DFT results

Calculations on a (11-20)-oriented slab of BaAlSnH (about 11 Å thick (on the ordered crystal's own axes), with F for the outermost H) with DFT-HSE06 yield a calculated band gap of 0.84 eV.
With DFT-HSE06, we obtain for Ru5Pt2 in Immm a calculated band gap of 0.00 eV.
Calculations on BaCaCuO3(100) surface in C2/m (12.4 Å film) with DFT-HSE06 yield a calculated band gap of 0.00 eV.
With DFT-r2SCAN, we obtain for NiSn2 in Fm-3m a calculated band gap of 0.00 eV.
Calculations on KNa2YBr3Cl3 in P1 with HSEsol yield a calculated band gap of 5.86 eV.
With optB86b-vdW, we obtain for TaW3Nb in Fmm2 a calculated band gap of 0.00 eV.
With HISS, we obtain for Pt3NiO8 in R-3m a calculated band gap of 2.42 eV.
With DFT-HSE06, we obtain for MgZn2N2 in P-3m1 a calculated band gap of 1.46 eV.
With HSEsol, we obtain for BaCa3Se4(110) surface in P4/mmm (9.2 Å film) a calculated band gap of 2.93 eV.
With DFT-HSE06, we obtain for the (10-10) surface of Ca2Mg3Ag in P63/mmc (5.3 Å film) a calculated band gap of 0.00 eV.
With r²SCAN+SOC, we obtain for LaRuSi2 in P21/m a calculated band gap of 0.00 eV.
Calculations on ZrRhCuIn in F-43m with DFT-HSE06 yield a calculated band gap of 0.00 eV.
Calculations on NiZnAl4 in I4_1/amd with DFT-HSE06 yield a calculated band gap of 0.00 eV.
Calculations on Cd5SeTe4 in Imm2 with DFT-HSE06 yield a calculated band gap of 1.36 eV. Experiment gives Cd5SeTe4 (alloy, F-43m) a band gap of 1.43 eV (photoluminescence).
With DFT (LDA), we obtain for Sc2SeS in R3m a calculated band gap of 0.00 eV.
With DFT-HSE06, we obtain for the (001) surface of AuSnSb in P213 (13.3 Å film) a calculated band gap of 0.00 eV.
With DFT-HSE06, we obtain for a (100)-oriented slab of Ta2WTiC4 (about 9 Å thick, with Hf for the outermost Ti) a calculated band gap of 0.00 eV.
With DFT-PBEsol, we obtain for the (001) surface of BaMgAg in Pnma (13.5 Å film) a calculated band gap of 0.00 eV.
Calculations on TaVNi6 in Pmm2 with SCAN+rVV10 yield a calculated band gap of 0.00 eV.
Calculations on ScPdP in P-62m with DFT-r2SCAN yield a calculated band gap of 0.00 eV.
Calculations on InAl4PSb4(100) surface in I-4 (19.2 Å film) with DFT-r2SCAN yield a calculated band gap of 0.84 eV.
With DFT-PBEsol, we obtain for RbK2SnSb3(010) surface in Cm (10.8 Å film) a calculated band gap of 0.00 eV.
Calculations on CaLaPd4Ge2(11-20) surface in P-6m2 (4.3 Å film) with DFT-PBEsol yield a calculated band gap of 0.00 eV.
With DFT-r2SCAN, we obtain for Ca2N2I(010) surface in C2/c (6.1 Å film) a calculated band gap of 0.00 eV.